Computed values

At the DFT (PBE) level, tetragonal ordered Hf0.25Zr0.5Ti0.25Se2 (#115) shows a wavenumber of the lowest-lying optical phonon at the Brillouin zone centre (negative if imaginary) of -112.8 1/cm. At the PET-OMAD-S (machine-learned potential) level, cubic Zr4Co7Ge6 (#229) (under uniaxial strain of -0.5% in the [110] direction) shows a V/N of 14 Å³/atom. When unstrained AlP (F-43m) is measured, the zone-centre TO phonon is 54.6 meV (300 K). According to GFN1-xTB (tight binding), cubic aluminum phosphide (under uniaxial strain of +1.2% in the [110] direction) (remark: without LO-TO splitting) has a top zone-centre optical mode of 368 1/cm. According to DFT (LDA), hexagonal FeNbSe4 (#187) ((0001) in-plane biaxial strain of -2.4%) has a magnetic moment of 0.2 Bohr magnetons per atom. At the PBE+D3(BJ) level, monoclinic Si3Ge8C (#6) shows a density of states within about 0.4 eV of the Fermi energy of 0.094 states/eV per atom. At the PBE+D3(BJ) level, trigonal Hf3V2S2Se8 (#156) shows a magnetic moment of 0.1 Bohr magnetons per atom. At the DFT (r2SCAN) level, rhombohedral ordered NaLiS0.5Se0.5 (#160) shows a computed band gap Eg of 3.3 eV. According to DFT (r2SCAN), orthorhombic VNbO4 (#65) has a V/N of 11 Å³/atom. According to PET-OMat-S (machine-learned potential), TiCrN2 (P3m1) has a vt (polycrystal) of 4.904 km s⁻¹ and an elastic-constant Debye temperature TD of 774.7 K. According to SevenNet-l3i5 (machine-learned potential), rhombohedral LiFe6SnGe3 (#160) ((0001) in-plane biaxial strain of -2.4%) has a V/N of 13 Å³/atom. At the optB88-vdW level, Ruddlesden-Popper Ba2ZrO4 shows a G_Hill of 56.20 GPa, a polycrystalline Young's modulus (Hill) of 144.3 GPa, an elastic stiffness constant C11 of 221.1 GPa, an elastic stiffness constant C12 of 54.88 GPa and an elastic stiffness constant C13 of 64.35 GPa. According to DFT (PBEsol), monoclinic Ga4Al2P3As3 (#6) (remark: doubtful) has a mean electronic dielectric constant ε∞ of 10.88 and a n∞ (orientational average) of 3.298. According to DFT (PBE), rhombohedral Mg2TiGeO6 (#146) ((0001) in-plane biaxial strain of +1.6%) has an a-axis lattice constant of 5.144 Å, a lattice constant c of 13.79 Å, a D_calc of 4.181 g cm⁻³, an average distance from each atom to its closest neighbor of 1.933 Å, a distance from germanium to the closest atom in its first coordination shell of 1.883 Å and a distance from Ge to its farthest first-shell neighbor of 2.032 Å. At the DFT (LDA) level, monoclinic VCuBr2F (#10) shows a magnetic moment of 0.6 Bohr magnetons per atom. According to DFT (PBEsol), hexagonal Rh6AgNi (#187) has a V/N of 14 Å³/atom. According to WC, NaH (Fm-3m) (-2.25% biaxial strain in the (001) plane, other dimensions held) has a computed band gap Eg of 3.7 eV. According to EAM (force field), orthorhombic AuNi3 (#47) (remark: without LO-TO splitting) has a top zone-centre optical mode of 260 1/cm. As measured, WO3 (phase not stated) has a band gap of 2.8 eV (orthorhombic). According to GW (G₀W₀@PBE), tetragonal tungsten trioxide (#129) has a computed band gap Eg of 1.1 eV. At the PET-OMat-S (machine-learned potential) level, rhombohedral Pb3Ge2Te5 (#166) (remark: without LO-TO splitting) shows a top zone-centre optical mode of 155 1/cm. At the DFT (r2SCAN) level, orthorhombic zirconium silicate (ZrSiO4) (#65) shows a wavenumber of the lowest-lying optical phonon at the Brillouin zone centre (negative if imaginary) of 142.7 1/cm. According to MS2, monoclinic Hf8C3N3 (#12) (C2/m site ordering, fraction of unlike pairs = 33%) (remark: doubtful: it includes the strain energy of another functional's geometry) has a formation energy per atom of -1.2 eV per atom. Experimentally, unstrained CoSi (B20 cubic, P213) has a highest zone-centre phonon of 423.4 cm⁻¹ (single crystal, 40 K, inelastic neutron scattering). At the DFT (PBEsol) level, B20 cobalt monosilicide (biaxially strained by +3.6% in the (001) plane, cell otherwise fixed) (remark: without LO-TO splitting) shows a top zone-centre optical mode of 400 1/cm. At the DFT (PBE) level, a 2D sheet of AgInI2 (uniaxial Δa/a0 = +1.6%, with a the shortest lattice vector) (remark: doubtful) shows a harmonic average of the effective mass of holes over crystal directions of 0.934 m_0. According to PBE+D3(BJ), trigonal ZrSeTe (#156) (in the unit cell of PtSeTe) (remark: doubtful: the average over energy may be far from the value at the Fermi level itself, and can even change the other way) has a density of states within about 0.2 eV of the Fermi energy of 0.330 states/eV per atom.